Computed values

MACE-MPA-0 (machine-learned potential) run on monoclinic ScAlSi2O7 (space group C2) finished: E_f = -3.16 eV atom⁻¹
GGA-PBEsol run on monoclinic RbTlHgS2 (rubidium thallium mercury sulfide) (space group P2/c) finished: ε(0) = 11.3
MACE-MPA-0+D3(BJ) (machine-learned potential) run on rhombohedral TiNBr (titanium nitride bromide) (space group R-3m), -1% uniaxial strain along [11-20] (remark: without LO-TO splitting) finished: top zone-centre optical mode = 523 1/cm
rVV10 run on In2N (space group R-3m) finished: electronic density of states near the Fermi level (within about 0.2 eV) = 0.289 states/eV per atom
revPBE0 run on orthorhombic ordered CdS0.2Te0.8 (space group Imm2) finished: calculated smallest direct gap = 2.024 eV
r²SCAN run on Zr2Ta3Al (space group Cmmm) finished: avg. distance from Zr to its 8 NNs = 2.955 Å
r²SCAN run on orthorhombic ordered Cs0.5Rb0.5AuF4 (space group Imm2) finished: one-third of the trace of the high-frequency dielectric tensor = 2.478, long-wavelength refractive index n∞ averaged over polarisation directions = 1.574
ωB97X run on monoclinic KCdClBr2 (space group P2_1/m) finished: calculated bandgap energy = 8.83 eV
r²SCAN run on tetragonal SrCuPb intermetallic (space group I4_1md) finished: electronic density of states near the Fermi level (within about 0.2 eV) = 0.459 states/eV per atom
r²SCAN run on tetrataenite (NiFe), +1.5% biaxial strain in the (110) plane, other dimensions held (remark: without LO-TO splitting) finished: top zone-centre optical mode = 287 1/cm
vdW-DF3-opt2 run on tetragonal TaBiO5 (tantalum bismuth oxide) (space group P4/n) finished: reciprocal of the direction-averaged inverse hole effective mass = 1.859 m₀
HLE17 run on monoclinic LuAlTa2O8 (lutetium aluminum tantalum oxide) (space group P2/m) (remark: doubtful) finished: CBM effective mass = 1.23 m₀
HSE12s run on B3N2P (space group Imm2) finished: calculated smallest direct gap = 1.637 eV
PET-OMat-S (machine-learned potential) run on orthorhombic ordered Fe2Sb0.5As0.5 (space group Imma) finished: mean atomic volume = 14.6 Å³ per atom
r²SCAN run on BaAg2SnS2Se2 (space group C2), -2% biaxial strain in the (001) plane finished: total energy per atom referenced to zero strain = 3.502 meV/atom, average in-plane stress (σxx + σyy)/2 (tensile > 0) = -1.063 GPa
GGA-PBEsol run on rhombohedral CdCN2 (cadmium cyanamide) (space group R-3m), -1.5% uniaxial strain along [11-20] (remark: without LO-TO splitting) finished: top zone-centre optical mode = 2022 1/cm
HSE run on tetragonal ScGaAlN3 (scandium gallium aluminum nitride) (space group I4mm) finished: calculated bandgap energy = 1.96 eV
HISS+SOC run on Pb4SSe2Te (space group P-4m2) finished: mean atomic volume = 40.2 Å³ per atom
r²SCAN run on tetragonal HfCo2Au intermetallic (space group P4/mmm) finished: magnetization M = 0.23 μB per atom
HSE run on tetragonal NaBaTeF (space group P4/nmm) finished: calculated smallest direct gap = 3.490 eV
GGA-PBEsol run on tetragonal ordered Mg0.5Zn0.5PbAs2 (space group I-4) finished: mean atomic volume = 27.6 Å³ per atom
r²SCAN run on orthorhombic Ta3InC (tantalum indium carbide) (space group Cmcm) finished: mean atomic volume = 16.0 Å³ per atom
GGA-PBEsol run on K4CdAs2 (space group R-3m) finished: length of lattice vector a = 5.737 Å, c-axis length = 27.64 Å, ρ = 2.647 g cm⁻³, average nearest-neighbor distance = 2.977 Å [measured: a = 5.797, c = 27.724 Å (diffraction structure determination)]
HSEsol run on hexagonal MoNi3 intermetallic (space group P6_3/mmc) finished: softest optical mode frequency at q = 0 (negative if unstable) = 133.2 1/cm
GGA-PBEsol run on monoclinic ordered Bi2AsSe0.5S1.5 (space group Cm) finished: E_f = -0.24 eV atom⁻¹
HSE run on tetragonal MoO3 (molybdenum trioxide) (space group P4/ncc) finished: E_f = -1.85 eV atom⁻¹ [measured: MoO3 (orthorhombic MoO3 type, Pnma): formation enthalpy = -180.3 kcal/mol (298 K)]
GGA-PBEsol run on monoclinic Ca3Sn2PbS6 (calcium tin lead sulfide) (space group C2/m) finished: softest optical mode frequency at q = 0 (negative if unstable) = 55.96 1/cm
HSE run on tetragonal KTlH2Br4 (space group I422) finished: calculated bandgap energy = 4.66 eV
PET-MAD-S 1.6 (machine-learned potential) run on monoclinic Ga3AlN3As (space group Pm), on the lattice of In3AlN3As finished: softest optical mode frequency at q = 0 (negative if unstable) = 92.89 1/cm
SevenNet-0 (machine-learned potential) run on tetragonal SrMgSi (strontium magnesium silicide) (space group P4_2/mmc) finished: modulus of rigidity (Hill average) = 12.26 GPa, Hill-averaged Young's modulus = 33.54 GPa, C11 = 73.11 GPa, C12 = 32.04 GPa, C13 = 24.74 GPa, C33 = 70.96 GPa
r²SCAN run on VTa2NbC4 (space group P4/mmm) finished: E_f = -0.66 eV atom⁻¹
GGA-PBEsol run on rhombohedral TlPF6 (thallium hexafluorophosphate) (space group R-3) (remark: without LO-TO splitting) finished: top zone-centre optical mode = 780 1/cm